Simulation summary

At the DFT (r2SCAN) level, monoclinic HfNiGe (P2$_{1}$/m, no. 11) shows a volume of 15 A^3/atom. At the hybrid DFT (HSE06) level, Mg4SeSTe2 (C2, No. 5) shows a calculated bandgap energy of 3.3 eV. At the DFT (PBEsol) level, NiRu (Pm-3m) shows a ρ$_{calc}$ of 11.12 g/cc, an average nearest-neighbour interatomic distance of 2.493 Å, an a-axis length of 2.878 Å and an avg. NN distance at the Ru site (8 neighbors) of 2.493 Å. At the r²SCAN+D3(BJ) level, Mo2WSnS8 (Amm2) (remark: doubtful: it includes the strain energy of another functional's geometry) shows a ΔE$_{f}$ of -0.6 eV atom⁻¹. According to WC, spinel CdAl$_{2}$O$_{4}$ (at 4 GPa) has a volume of 10 A^3/atom. According to DFT (r2SCAN), AuPbBi (P3m1) (-1% biaxial strain in the (0001) plane) has an a-axis length of 4.436 Å, a unit-cell edge length c of 5.149 Å, a ρ$_{calc}$ of 11.60 g/cc, an average nearest-neighbour interatomic distance of 2.856 Å, a shortest Au nearest-neighbour distance of 2.826 Å and a maximum first-shell Au–neighbour separation r$_{max}$ of 2.915 Å. According to SevenNet-0 (machine-learned potential), tetragonal LaFeSi (P4/nmm, no. 129) (+1.5% biaxial strain in the (100) plane) has an E(ε) − E(0) of 3.403 meV atom⁻¹ and a mean in-plane stress σ$_{∥}$ (positive = tensile) of 1.779 GPa. At the DFT (r2SCAN) level, monoclinic Al$_{3}$GaBP$_{5}$ (Cm, no. 8) (-2% uniaxial strain along [001]) shows an electron band mass of 0.36 m_e. At the non-SCC DFTB (tight binding) level, β-cristobalite SiO$_{2}$ (Fd$\bar{3}$m, no. 227) shows an energy relative to the P41212 phase of 27.00 meV atom⁻¹. When C (diamond, Fd-3m) is measured, the smallest direct gap is 7.3 eV (298 K). According to TPSS, monoclinic C (C2/m, no. 12) has a calculated E$_{g}$^dir of 4.802 eV. As measured, Ba2MnS3 (Pnma) has an ordered moment of 3.38 μB (orthorhombic Pnma, single crystal, for Mn, 4 K, single-crystal neutron diffraction). According to HISS, Ba2MnS3 (Pnma) (remark: not the ground state) has a maximum site-projected spin moment of 4.287 μB. At the DFT (PBEsol) level, cubic Cs$_{2}$SnF$_{6}$ (Fm$\bar{3}$m, no. 225) shows a bulk modulus of 15 GPa. According to DFT (PBEsol), rhombohedral Ga$_{4}$NAs$_{2}$P (R3m, no. 160) (at 5 GPa) has a DOS within ~0.2 eV of E$_{F}$ of 0.067 states/eV per atom. At the OFR2 level, tetragonal TaRu$_{4}$Al$_{3}$ (P4/mmm, no. 123) shows a DOS within ~0.2 eV of E$_{F}$ of 0.522 states/eV per atom. At the DFT (LDA) level, cubic MnRhCoSi (F$\bar{4}$3m, no. 216) (-2% biaxial strain in the (001) plane) shows a m$_{L}$ (most magnetic element) of 0.033 μB. At the HLE16 level, K2CuC2O6 (Fdd2) (at 3 GPa) shows a maximum site-projected spin moment of 0.468 μB. According to r²SCAN+D3(BJ)-ATM, C4H5N3O2 (P1) (at 8 GPa) has a directionally averaged hole effective mass (harmonic mean) of 1.381 m_e. According to DFT (LDA), cubic PuAl$_{2}$ (Fd$\bar{3}$m, no. 227) (remark: not the ground state) has a total magnetic moment per atom of 1.8 μB per atom. At the DFT (PBEsol) level, tetragonal Sr$_{4}$CaHg (P4/mmm, no. 123) shows a DOS within ~0.2 eV of E$_{F}$ of 1.155 states/eV per atom, a shear modulus (VRH average) of 8.93 GPa, a polycrystalline Young's modulus (Hill) of 22.81 GPa, a c$_{11}$ of 33.30 GPa, a c$_{12}$ of 5.88 GPa and a c$_{13}$ of 13.73 GPa. At the DFT (PBEsol) level, tetragonal Fe$_{3}$Au$_{2}$ (P4/mmm, no. 123) shows a bulk modulus of 176 GPa. At the WC level, tetragonal MnPd$_{5}$As (P4/mmm, no. 123) (spins up-up-down) shows a total magnetic moment per atom of 0.2 μB per atom. According to BLYP, tetragonal V$_{5}$Ru$_{4}$Pt (P4/mmm, no. 123) (on the lattice of V5Ru4Co) has a total magnetic moment per atom of 0.3 μB per atom. According to PET-OMat-S (machine-learned potential), orthorhombic Cu$_{2}$SiSe$_{2}$Te (Imm2, no. 44) has a ΔE$_{f}$ of -0.2 eV atom⁻¹. At the SevenNet-l3i5 (machine-learned potential) level, tetragonal RuCoSi (P4/nmm, no. 129) shows a shear modulus (VRH average) of 55.85 GPa, a polycrystalline Young's modulus (Hill) of 149.4 GPa, a c$_{11}$ of 190.3 GPa, a c$_{12}$ of 119.5 GPa, a c$_{13}$ of 127.2 GPa and a c$_{33}$ of 268.6 GPa. According to DFT (PBEsol), cubic Ba$_{2}$LuWO$_{6}$ (Fm$\bar{3}$m, no. 225) has a volume of 14 A^3/atom. According to DFT (PBEsol), hexagonal Sc$_{4}$InSnC$_{2}$ (P$\bar{6}$m2, no. 187) (on the lattice of Ti4InSnC2) has a bulk modulus of 208 GPa. At the r²SCAN+D3(BJ) level, trigonal Zr$_{3}$SSe$_{3}$Te$_{2}$ (P3m1, no. 156) (-2.4% biaxial strain in the (0001) plane) shows a volume of 26 A^3/atom. According to SevenNet-l3i5 (machine-learned potential), WCo12 (Im-3) has a bulk modulus of 207 GPa. According to PET-MAD-S 1.6 (machine-learned potential), monoclinic La$_{4}$Rh$_{2}$Cu$_{3}$Au (Cm, no. 8) has a volume of 22 A^3/atom. In the lab, Ba2FeF6 (I4/mmm) shows an ordered moment of 3.46 μB (for Fe, 4.2 K). According to LDA+U, tetragonal Ba$_{2}$FeF$_{6}$ (I4/mmm, no. 139) (spins ferromagnetic) has a maximum site-projected spin moment of 3.817 μB. According to hybrid DFT (HSE06), cubic Cd$_{3}$SnTe$_{4}$ (Pm$\bar{3}$m, no. 221) (+0.75% shear strain between [110] and [001]) has a DOS within ~0.2 eV of E$_{F}$ of 0.149 states/eV per atom. At the SevenNet-l3i5 (machine-learned potential) level, BaSrScTiO6 (F-43m) shows a ΔE$_{f}$ of -3.0 eV atom⁻¹.